Computed values

| formula | symmetry | case | functional | result | experiment |
|---|---|---|---|---|---|
| InGa<sub>3</sub>SeS<sub>3</sub> | P3m1, #156 | - | r2SCAN0 | calculated band gap 2.98 eV | - |
| Ge<sub>3</sub>Si<sub>3</sub>N<sub>8</sub> | Pm, #6 | -2.4% (100) biaxial strain | HSE06@PBE | calculated minimum direct energy gap 4.648 eV | - |
| germanium monosulfide (GeS) | - | 2D sheet, isotropic in-plane strain of +2.4% | LDA | ionisation energy 5.55 eV | - |
| Si<sub>3</sub>Ge<sub>2</sub>Sn | P3m1, #156 | -2.4% (10-10) biaxial strain | PBEsol | mean atomic volume 22.3 Å3/atom | - |
| Ga<sub>3</sub>PO<sub>7</sub> | R3m, #160 | - | PBEsol | mean atomic volume 11.1 Å3/atom | volume = 10.98 Å³/atom (293 K, diffraction) |
| GeSiO<sub>4</sub> | I4<sub>1</sub>/amd, #141 | - | WC | average electron effective mass 0.27 m0 | - |
| WMo3S8 | Pmm2 | +3% biaxial strain in the (010) plane | MACE-MPA-0+D3(BJ) (machine-learned potential) | mean atomic volume 18.7 Å3/atom | - |
| InAl2P3 | P3m1 | -3.6% biaxial strain in the (0001) plane, other dimensions held | PET-OMAD-S (machine-learned potential) | total energy per atom referenced to zero strain 35.30 meV atom⁻¹; mean in-plane stress σ<sub>∥</sub> (positive = tensile) -7.676 GPa | - |